Computed values

When monoclinic CrCuSr₂F₉ in P2₁, monoclinic is calculated with PBE+U, the largest on-site spin moment is 2.900 Bohr magnetons.
When trigonal Au₁₄GdCa₂Sb in P3m1, trigonal is calculated with PBE+U, the largest on-site spin moment is 6.920 Bohr magnetons.
We ran DFT-PBEsol on cubic VN (in the TiN lattice) and found that its largest on-site spin moment is 0.000 Bohr magnetons, its Poisson's ratio (Hill) is 0.252, its aggregate compressional wave velocity VP is 8.320 km s⁻¹, its shear sound speed (polycrystalline) is 4.791 km s⁻¹ and its Debye temperature (elastic) is 753.1 K. Experiment gives VN (Fm-3m) a Poisson's ratio of 0.256 (film, VRH average of measured elastic constants). Experiment gives unstrained VN (NaCl type, Fm-3m) a Debye temperature of 527 K (298 K, diffraction, X-ray Debye-Waller factors).
We ran DFT-r2SCAN on orthorhombic VScSr₂O₅ in Ima2, orthorhombic and found that its largest on-site spin moment is 1.830 Bohr magnetons.
When cubic Zn₄Mn in Im3̄m, cubic (+1% strain applied along the [001] axis) is calculated with DFT-PBE (remark: not the ground state), the largest on-site spin moment is 2.806 Bohr magnetons, the strain-induced change in total energy is -0.503 meV per atom and the axial stress under uniaxial loading (tensile positive) is -0.597 GPa.
We ran DFT (LDA) on monoclinic Ga₂NiS₄ in C2/m, monoclinic (+1.5% strain applied along the [010] axis) and found that its largest on-site spin moment is 0.833 Bohr magnetons.
When Ba3Rh2CrO9 in P63/mmc is calculated with PBE+U, the largest on-site spin moment is 2.770 Bohr magnetons.
We ran DFT-r2SCAN on rhombohedral Co₂BaK₂F₈ in R3̄m, rhombohedral and found that its largest on-site spin moment is 2.700 Bohr magnetons.